double perovskite Ba2YBiO6 by r2SCAN+rVV10 → density 7.04 g/cm³, energy above competing phases 7 meV/atom, cohesive energy 5.59 eV/atom
corundum-type V2O3 by HSE06 → calculated least direct gap 1.88 eV; vs lab value: V2O3 (monoclinic, antiferromagnetic insulator, C2/c): band gap 0.75 eV (single crystal, optical conductivity)
thiospinel Ni2CoS4 [Fd-3m] by r2SCAN → bulk modulus 88 GPa
Li3Ag2AuGa6O12 [P-31m] by r2SCAN → formation energy -1.8 eV/atom
HfTi3C3N [P2_1/m], (101) facet by r2SCAN (remark: on (101), with the saddle 0.15 eV below the gas) → barrier to splitting gaseous NH3 in r2SCAN 0.00 eV
ordered Cs4.5K1.5FeW2O12 [P-3m1] by r2SCAN+U → density 4.70 g/cm³, energy above competing phases 23 meV/atom
NaReO3 [Pm-3m] by PBEsol → net magnetic moment 0.0 μB/atom
Sc2Ta2W3Re2 [I4/mmm] by r2SCAN → bulk modulus 164 GPa
Li17GdTa18CO35 [Cm] by r2SCAN → shear modulus 112 GPa, Young's modulus 276 GPa
NiTiTeO6 [P-31c] by r2SCAN+U → density 5.56 g/cm³, energy above competing phases 56 meV/atom
Bi4Ga5Rh3O18 [P2] by HSE06 → calculated least direct gap 2.75 eV
Sr3Rh2Bi3 [Cmcm] by r2SCAN+rVV10 → shear modulus 28 GPa, Young's modulus 72 GPa
NaMg3InTe5 [P2_13] by PBEsol → formation energy -0.7 eV/atom
Cu2O [Pn-3m] by r2SCAN+rVV10 → net magnetic moment 0.0 μB/atom
TlMgF3 [P6_3/mmc] by a hybrid's calculation of manganese's light (HSE06 ΔSCF on r2SCAN+U's structure, scaled to measurement) → energy of Mn²⁺'s emission 2.23 eV
HfFe6Ge6 [Immm], elements: metals by r2SCAN → energy of the cheapest swap of two unlike atoms 2.27 eV
Sr2Bi [P4/nmm] by r2SCAN → shear modulus 21 GPa, Young's modulus 50 GPa
PbGaF7 [C2/m] by r2SCAN+rVV10, averaged at 300 K → mean hole mass 7.67 mₑ
Cu2Nb8O21 [C2/m], (310) facet by r2SCAN → surface energy 1.0 J/m2
TaOI3 [P2_1/m], (10-3) facet by r2SCAN+rVV10 → surface energy 0.1 J/m2
Na2CdSiO4 [Pc] by HSE06 → calculated band gap 4.2 eV
BN [R3m] by HSE06 → volume 6 Å³/atom; vs lab value: BN (F-43m): volume 5.91 Å³/atom (diffraction)
InAl2F9 [P321] by r2SCAN → shear modulus 43 GPa, Young's modulus 84 GPa
NaSr3AlAs2Se2 [P2/m], (10-1) facet by r2SCAN+rVV10 → surface energy 0.6 J/m2
Mo13C10 [Immm], (001) surface, slab: large by RPBE → adsorption energy of H by RPBE 0.24 eV, adsorption energy of CO by RPBE -0.66 eV, adsorption energy of H less that of CO by RPBE 0.91 eV
Pb3Ta2S4 [R-3m] by r2SCAN+rVV10 → formation energy -0.9 eV/atom
ordered Ga0.5Al0.5BO3 [R-3] by r2SCAN → density 4.32 g/cm³, energy above competing phases -1 meV/atom, cohesive energy 6.21 eV/atom
LiUO3Cl [Imma] by r2SCAN+rVV10 → bulk modulus 48 GPa
Mn2TiN3 [P4/mmm], neutral N vacancy, N-rich by r2SCAN → formation energy 0.7 eV
NaSbSe2 [P2_1/c] by r2SCAN+rVV10 → density 4.79 g/cm³, energy above competing phases -55 meV/atom, cohesive energy 3.08 eV/atom; vs lab value: NaSbSe2 (β, NaCl type, high-temperature modification, Fm-3m): density 4.73 g/cm³ (X-ray density)
AgGaP2S6 [P312] by r2SCAN+rVV10 → volume 20 Å³/atom
KPt4Si4 [I422] by r2SCAN → formation energy -0.6 eV/atom